DFT results

When ZnCd₂Hg₃S₃Te₃ [Cm] (biaxial ε∥ = +0.5%, (001) plane) is calculated with PET-OMat-S (machine-learned potential), the volume per atom is 31 A^3/atom. When In₂GaSb₃ [Cc] (biaxial ε∥ = -1%, (010) plane) is calculated with r²SCAN, the calculated minimum vertical band gap is 0.167 eV. Experiment gives unstrained SrMnO3 (4-layer polytype, C2221) an ordered moment of 2.27 μB (for Mn, neutron powder diffraction). We ran GGA-PBEsol on SrMnO₃ (strontium manganite) [C222₁] (biaxial ε∥ = -1.5%, (001) plane) (remark: not the ground state) and found that its maximum spin magnetic moment on a single atom is 2.641 Bohr magnetons, its E_strained − E_unstrained is 4.967 meV per atom and its mean biaxial stress (tension positive) is -4.372 GPa. We ran LAK on Sc₂InHf₂N₅ [R3̄m] and found that its volume per atom is 13 A^3/atom. When MgHgF₃ [Pm3̄m] is calculated with GGA-PBEsol, the formation energy from the elements is -2.4 eV per atom. When Sr₃HfMn₂O₉ [P4mm] (under biaxial strain of -2.25% in the (001) plane, other dimensions fixed) is calculated with GGA-PBEsol, the magnetic moment per atom is 0.0 μB/atom. We ran r2SCAN+rVV10 on ReCl6 [R-3] (at 6 GPa) and found that its density of states within about 0.2 eV of the Fermi energy is 0.390 states/eV per atom, its electron spin polarization in an energy window around EF is 98.54 % and its maximum spin magnetic moment on a single atom is 0.939 Bohr magnetons. We ran DFT-LDA on RbGaF₄ [I4̄m2] (with the lattice vectors of CsGaF₄) and found that its K0 is 13 GPa. We ran GGA-PBEsol on an atomically thin sheet of ZrSSe (with the lattice vectors of PtSSe) and found that its electron affinity (EA) is 5.3 eV. When BaPdZnAs₂ [C2/m] (biaxial ε∥ = +2.4%, (001) plane) is calculated with GGA-PBE, the volume per atom is 23 A^3/atom. We ran rev-vdW-DF2 on WMo₃Se₈ [P6̄m2] (uniaxial strain ∥ [11̄00]: -0.5%) and found that its E_strained − E_unstrained is 0.276 meV per atom and its σ (uniaxial, tension positive) is -0.849 GPa. We ran r²SCAN on Cu₂InAlO₅ [P6₃/mmc] and found that its volume per atom is 11 A^3/atom.